Computed values

ytterbium phosphate (YbPO4) in I41/amd
functional: vdW-DF2
lattice parameter along the a axis: 7.007 Å
lattice constant c: 6.167 Å
lab value: a = 6.808, c = 5.964 Å (xenotime, single crystal, single-crystal X-ray diffraction)

neodymium vanadate (NdVO4) in I41/amd, at the r2SCAN geometry
functional: DD-r²SCANH
remark: 4f levels left out
theoretical E_g^dir: 5.63 eV
lab value: optical gap 3.72 eV (at room temperature, by reflectance and optical absorption, on a single crystal)

Ag3PO4 in P-43n
functional: r²SCANh
theoretical electronic band gap: 1.47 eV

δ-aluminum oxyhydroxide in Pmn21
functional: PBE0
volume per atom: 7.0 Å³/atom
lab value: volume 7.05 Å³/atom (diffraction)

orthorhombic silver sulfate in Fddd
functional: HSE06+D3
volume per atom: 13.5 Å³/atom
lab value: volume 13.40 Å³/atom (diffraction)

beta-pyrochlore CsOs2O6
functional: HSEsol
formation energy per atom: -1.17 eV per atom

tetraberyllium boride (Be4B) in P4/nmm
functional: vdW-DF-cx
bulk modulus B_0: 132 GPa
lab value: bulk modulus 132 GPa (ceramic, contains BeO and BeB2 impurities, some porosity)

Pb5Ge3O11 in P3
functional: r²SCAN0
formation energy per atom: -1.55 eV per atom

CdI2-type iron(II) iodide
functional: r²SCAN+rVV10
Fe spin moment: 3.52 μB
lab value: ordered moment 3.7 μB (for Fe)

Cr3Si in Pm-3n
functional: optB88-vdW
lattice parameter along the a axis: 4.510 Å
lab value: a = 4.564 Å (A15, X-ray diffraction)

beta-RuP4 in P-1
functional: vdW-DF-cx
lattice parameter along the a axis: 4.716 Å
lattice constant b: 7.149 Å
lattice constant c: 7.531 Å
α: 111.12 °
β angle: 90.38 °
interaxial angle gamma: 100.47 °
lab value: a = 4.713 Å (diffraction, on the paper's own axes)

Ba2SmInTe5 in Cmc21, at the r2SCAN+rVV10 geometry
functional: G₀W₀@PBE
remark: 4f levels left out
theoretical E_g^dir: 1.49 eV